First-principles data

We ran r2SCAN on AgZnScTe3 (space group R3m) and found that its E_f is -0.79 eV/atom.
When Ti4N3 (space group Cmmm) is calculated with r2SCAN, the electrical resistivity due to phonon scattering at 300 K in the direction of highest conductivity, calculated with r²SCAN is 26.62 micro-ohm cm, the resistivity anisotropy ρ_max/ρ_min (r2SCAN) is 1.32, the electrical resistivity due to phonon scattering at 77 K, calculated with Ziman's formula and the r2SCAN functional is 1.75 micro-ohm cm, the r2SCAN relative temperature coefficient of the electron-phonon resistivity, d(ln ρ)/dT, at 300 K is 0.463 % per K, the τ_Drude (300 K, r2SCAN) is 9.9 fs and the ħω_p (r²SCAN) is 4.07 eV.
We ran r2SCAN on tetragonal NiCu2Al6(116) surface (space group I4/mmm, no. 139) (spin-unpolarized) and found that its work function φ is 4.54 eV.
We ran r2SCAN on monoclinic PtGeO4 (space group P2/m, no. 10) and found that its r2SCAN full-QHA average linear CTE at 300 K is 5.1 10⁻⁶/K, its proportion of the positive part of the thermal expansion coefficient α at 300 K cancelled by phonons with Grüneisen parameter γ < 0, from the r2SCAN functional is 0.00 % and its phonon thermal conductivity divided by linear expansion coefficient at 300 K from r2SCAN is 6.41 MW/m.
We ran Boltzmann equation in the hybrid HSE06 on monoclinic HfZrTa2O9 (space group Pm, no. 6) (temperature: 300) and found that its HSE06-BTE ⟨κ_l⟩ at 300 K is 7.26 W m⁻¹ K⁻¹, its smallest principal value of the lattice thermal conductivity tensor at 300 K (HSE06) is 2.37 W m⁻¹ K⁻¹, its maximum-to-minimum directional phonon thermal conductivity ratio at 300 K from HSE06 is 4.7, its mean relative phonon linewidth at 300 K (HSE06) is 2.3 % and its coherence fraction κ_C/κ_L at 300 K (HSE06, BTE) is 9.73 %.
We ran r2SCAN on Nd3Sc2Al3O12 (space group Ia-3d) and found that its E_f is -3.64 eV/atom.
We ran r2SCAN+rVV10 on monoclinic Hg2GeTe4 (space group Pc, no. 7) and found that its magnetic moment per atom is 0.00 μ_B/atom.
We ran r2SCAN+U on tetragonal TaV2O6 (space group P41, no. 76) and found that its rigidity modulus is 113 GPa and its Young modulus is 290 GPa.
We ran r2SCAN on monoclinic Li2Ba3Mg2Ga8N12 (space group Cm, no. 8) and found that its E_f is -0.68 eV/atom.
We ran r2SCANh on cubic InPa3N6 (space group Ia-3, no. 206) and found that its cell volume per atom is 15.4 Å³ per atom.
We ran r2SCAN on LiLaY2 (space group R-3m) and found that its cell volume per atom is 32.0 Å³ per atom.
When trigonal CuScS2 (space group P3m1, no. 156) is calculated with r2SCANh, the cell volume per atom is 18.2 Å³ per atom. When it is measured, the volume is 18.40 Å³/atom (diffraction).